First-principles data

At the r2SCAN, from the optical spectrum level, Pd5Se4 (space group P21/c) shows a Drude plasma frequency of 2.77 eV.
According to r2SCAN with independent particles and HSE06's gap, at 589 nm, GePN3 (space group P21) has a double refraction at 589 nm (if that is longer than the direct-gap wavelength) of 0.109 and an index of refraction at λ = 589 nm (if hν is below the direct bandgap) of 2.05.
According to r2SCAN meta-GGA, Mn7GaN2 (space group P4/mmm) has a mass per unit volume of 6.43 g cm⁻³, a formation energy ΔE_cp relative to the most competing phases of 3 meV/atom, a cohesion energy of 3.86 eV atom⁻¹ and a DOS at E_F of 0.45 per eV per atom.
According to HSE06 hybrid DFT, Sr4SbAsO (space group P4/nmm) has a calculated electronic band gap of 1.7 eV.
According to r2SCAN meta-GGA, Li2Cd2O3 (space group C2/m) has a B_0 of 74 GPa.
According to strained cells' stresses (r2SCAN+rVV10), ZrSnTe4 (space group Cmc21) has a longitudinal (P-wave) modulus fed into AMSET of 48 GPa.
According to r2SCAN meta-GGA, tetragonal Mn2B (space group I4/mcm) has an elastic shear modulus of 175 GPa and a modulus of elasticity in tension of 413 GPa.
At the HSE06 hybrid DFT level, Nb3N2 (space group Immm) (temperature: 60) shows a relative contribution of four-phonon processes to the scattering of heat-carrying modes at 60 K, from the Boltzmann transport equation with HSE06 of 3.2 % and a Λ_50 at 60 K (phonon BTE, HSE06) of 1086.0 nm.
At the r2SCAN meta-GGA level, Al7C3N3 (space group P63mc) shows an elastic shear modulus of 113 GPa and a modulus of elasticity in tension of 281 GPa.
According to HSE06 hybrid DFT, HgCd2Se2S (space group Cmc21) has a calculated electronic band gap of 1.2 eV.
According to r2SCAN+rVV10, Zn2SiTe4 (space group I-4) has a net magnetization of 0.0 μ_B/atom.
According to r2SCAN meta-GGA, Zr4FeCo (space group I422) has a B_0 of 110 GPa.
According to r2SCAN meta-GGA, Li2Pd3Au7 (space group Fmmm) has a λ_ep⟨(ħω)²⟩ with the r²SCAN functional of 37 meV² and an α²F-weighted log-average phonon energy from r2SCAN of 10.6 meV.
According to r2SCAN+rVV10, NbSe3 (space group P21/m) has a mass per unit volume of 6.30 g cm⁻³, a formation energy ΔE_cp relative to the most competing phases of -23 meV/atom, a cohesion energy of 4.52 eV atom⁻¹ and a DOS at E_F of 0.17 per eV per atom. As measured, NbSe3 (monoclinic, Pm) has a density of 6.406 g/cm³.
According to r2SCAN meta-GGA, MgAgAs-type YAuPb has an average volume per atom of 26 Å³ per atom. In experiments on it, the volume is 25.39 Å³/atom (diffraction).
According to r2SCAN meta-GGA, orthorhombic ZnSb (space group Pbca) has an average volume per atom of 24 Å³ per atom. When it is measured, the volume is 24.41 Å³/atom (diffraction).